First-principles data

crystal  symmetry  case  method  remark  result  expt.
CsSmGeSe4  P212121  on the r2SCAN+rVV10 structure  G0W0@r²SCAN  4f levels left out  computed minimum direct energy gap 3.25 eV  band gap 2.2 eV
manganese bismuth telluride  #166  -  DFT-r2SCAN  -  second-order elastic constant C<sub>66</sub> 21.5 GPa  -